Calculated properties

rock-salt ScN (Fm-3m, cubic) | DFT (PBE) | volume: 11.5 Å³ per atom [lab value: volume = 10.94 Å³/atom (diffraction)]
A15 Nb3In | SCAN | volume: 18.5 Å³ per atom [lab value: volume = 18.64 Å³/atom (diffraction)]
purple plague (AuAl2) (Fm-3m), at 10 GPa | DFT (PBEsol) | volume: 16.8 Å³ per atom [lab value: AuAl2 (Fm-3m) at ambient pressure: volume = 18.00 Å³/atom (diffraction)]
rhombohedral B2AsSb (R3m, rhombohedral), uniaxial strain ∥ [0001]: -1.5% | PET-OMat-S+D3(BJ) (machine-learned potential) | volume: 15.6 Å³ per atom
InScAl2N4 (R-3m) | DFT (PBEsol) | volume: 10.1 Å³ per atom
rock-salt ZrN (Fm-3m) | r2SCAN meta-GGA | volume: 12.1 Å³ per atom [lab value: volume = 11.99 Å³/atom (diffraction)]
trigonal CsAu3Te2 (P-3m1, trigonal) | DFT (PBEsol) | volume: 32.8 Å³ per atom
tetragonal KMgBi (P4/nmm, tetragonal) | r2SCAN meta-GGA | volume: 33.6 Å³ per atom
rock-salt HfN (Fm-3m, cubic), at 12 gigapascals | PET-OMAD-S (machine-learned potential) | volume: 10.9 Å³ per atom [lab value: HfN (Fm-3m) at ambient pressure: volume = 11.53 Å³/atom (diffraction)]
tetragonal CuRh (P4/mmm, tetragonal) | AM05 | volume: 12.5 Å³ per atom
zinc-blende CdTe (F-43m, cubic), ε_biax = +2% in the (001) plane | DFT-LDA | volume: 32.9 Å³ per atom [lab value: unstrained CdTe (F-43m): volume = 34.01 Å³/atom (diffraction)]
face-centered cubic Pd, at 6 gigapascals | GFN1-xTB (tight binding) | volume: 15.3 Å³ per atom [lab value: Pd (Fm-3m) at ambient pressure: volume = 14.71 Å³/atom (diffraction)]
rhombohedral SbAlN2 (R-3m, rhombohedral) | DFT (PBEsol) | volume: 11.6 Å³ per atom
PtAu (P4/mmm) | PET-MAD-S 1.6 (machine-learned potential) (remark: doubtful: it relaxed to a cell whose proportions differ from the given one's by over 8%) | volume: 16.5 Å³ per atom
rutile ZnF2 (P42/mnm), at 9 GPa | AM05 | volume: 10.9 Å³ per atom [lab value: ZnF2 (P42/mnm) at ambient pressure: volume = 11.56 Å³/atom (diffraction)]
NiAs-type NiS | vdW-DF2 | volume: 15.1 Å³ per atom [lab value: volume = 13.60 Å³/atom (diffraction)]
rock-salt YSb (Fm-3m) | DFT (PBEsol) | volume: 28.6 Å³ per atom [lab value: volume = 29.28 Å³/atom (diffraction)]
tetragonal LaRu2Si2 (I4/mmm, tetragonal) | r2SCAN meta-GGA | volume: 17.9 Å³ per atom
face-centered cubic Rh | BLYP | volume: 14.9 Å³ per atom [lab value: volume = 13.75 Å³/atom (diffraction)]
tetragonal ordered Ga0.5Al0.5N (P4/mmm, tetragonal), ε_biax = +2.4% in the (001) plane | PBE+D3 | volume: 9.2 Å³ per atom
hexagonal CdS (P6_3/mmc, hexagonal) | PET-OMat-S+D3(BJ) (machine-learned potential) | volume: 20.3 Å³ per atom [lab value: CdS (F-43m): volume = 24.81 Å³/atom (diffraction)]
2H-SiC (P6_3mc, hexagonal), at 1.5 gigapascals | DFT (PBE) | volume: 10.4 Å³ per atom [lab value: SiC (P63mc) at ambient pressure: volume = 10.34 Å³/atom (diffraction)]
hcp Y | DFT (PBE) | volume: 33.1 Å³ per atom [lab value: volume = 33.01 Å³/atom (diffraction)]
rock-salt LaP (Fm-3m, cubic), at 4 gigapascals | rSCAN | volume: 26.6 Å³ per atom [lab value: LaP (Fm-3m) at ambient pressure: volume = 27.34 Å³/atom (diffraction)]
tetragonal Ti3NbCN3 (P4mm, tetragonal) | DFT (PBEsol) | volume: 9.8 Å³ per atom
half-Heusler TiPdGe | rSCAN | volume: 17.2 Å³ per atom [lab value: TiPdGe (P-62m): volume = 15.52 Å³/atom (293 K, diffraction)]
LaAg (Pm-3m) | PET-OMAD-S (machine-learned potential) | volume: 26.7 Å³ per atom [lab value: volume = 26.58 Å³/atom (diffraction)]
ZrW2 (Fd-3m), -1% biaxial strain in the (110) plane | DFT (PBEsol) | volume: 17.9 Å³ per atom [lab value: unstrained ZrW2 (Fd-3m): volume = 18.51 Å³/atom (diffraction)]
zinc-blende CdSe (F-43m, cubic), at 1.5 gigapascals | PBE+D3 | volume: 28.0 Å³ per atom [lab value: CdSe (P63mc) at ambient pressure: volume = 28.05 Å³/atom (diffraction)]
rhombohedral BaHgO2 (R-3m, rhombohedral), ε_biax = -1% in the (0001) plane | r2SCAN meta-GGA | volume: 23.6 Å³ per atom [lab value: unstrained BaHgO2 (P6322): volume = 20.59 Å³/atom (diffraction)]
tetragonal ordered Sc0.5Al0.5N (P4/mmm, tetragonal), uniaxial strain ∥ [110]: -1% | DFT (PBE) | volume: 10.2 Å³ per atom
tetragonal AlBP2 (P-4m2, tetragonal), at 20 gigapascals | PBE+D3(BJ) | volume: 13.6 Å³ per atom